Formula & Space group & System & Functional & Remark & Mean atomic volume [Å^3/atom] & experiment \\
\hline
Bi$_{2}$Te$_{3}$ & P2$_{1}$/m, No. 11 & - & optB88-vdW & - & 37 & Bi2Te3 (R-3m): volume = 33.87 Å³/atom (diffraction) \\
Ti$_{2}$Rh$_{2}$Co$_{2}$ZnAl & Imma, No. 74 & - & MACE-MPA-0 (machine-learned potential) & - & 13 & - \\
Ti4RuNiAl6 & Imm2 & - & r²SCAN & - & 15 & - \\
Ca$_{3}$MgZn$_{2}$N$_{2}$As$_{2}$ & Pm, No. 6 & - & PET-OMat-S (machine-learned potential) & - & 19 & - \\
ZnGa3 & Cmmm & - & r²SCAN & - & 17 & - \\
CoPSe & P21/c & - & SOGGA11 & - & 15 & - \\
LuMnRh$_{2}$ & Pmmm, No. 47 & - & GGA-PBEsol & - & 16 & - \\
VMo$_{2}$ & P$\bar{3}$m1, No. 164 & - & WC & - & 15 & - \\
Mn$_{5}$Fe$_{2}$Co$_{3}$ & P4/mmm, No. 123 & +2% biaxial strain in the (100) plane & GGA-PBEsol & - & 11 & - \\
Pd$_{9}$Ni$_{2}$Au & P4/mmm, No. 123 & at 3 GPa & EAM (force field) & - & 14 & - \\
Mg$_{7}$CuO$_{8}$ & R$\bar{3}$m, No. 166 & at 15 GPa & GGA-PBEsol & - & 9 & - \\
Ta$_{3}$VC$_{4}$ & Pm$\bar{3}$m, No. 221 & - & PET-MAD-S 1.6 (machine-learned potential) & - & 11 & - \\
AgCd$_{5}$ & I4/mcm, No. 140 & - & HSEsol & - & 21 & - \\
SnO$_{2}$ & I4/m, No. 87 & - & GGA-PBEsol & - & 15 & SnO2 (P42/mnm): volume = 11.92 Å³/atom (diffraction) \\
Nb$_{6}$GeSb & Pm$\bar{3}$, No. 200 & - & MACE-MPA-0 (machine-learned potential) & - & 18 & - \\
PtNi$_{3}$Cu$_{2}$ & P$\bar{3}$m1, No. 164 & - & GGA-PBEsol & - & 12 & - \\
Ta$_{6}$O & C2/m, No. 12 & - & HSE & - & 16 & - \\
TiCo4Al3 & I4/mmm & at 12 GPa & EAM (force field) & - & 12 & - \\
Ti6PtIn & Pm-3 & at 1.5 GPa & MACE-MPA-0 (machine-learned potential) & - & 17 & - \\
rock-salt HfN & Fm$\bar{3}$m, No. 225 & - & DFT-LDA & - & 11 & volume = 11.53 Å³/atom (diffraction) \\
rutile NbO2 & P42/mnm & - & GGA-PBEsol & - & 12 & NbO2 (I41/a): volume = 11.59 Å³/atom (diffraction) \\
Ru$_{3}$Co$_{5}$ & Pmm2, No. 25 & - & GGA-PBEsol & - & 11 & - \\
Ga2B2P3Sb & R3m & +3% biaxial strain in the (0001) plane & r²SCAN & - & 18 & - \\
Ca3MgIn16 & Pm & - & SevenNet-l3i5 (machine-learned potential) & doubtful: it relaxed to a cell whose proportions differ from the given one's by over 8% & 28 & - \\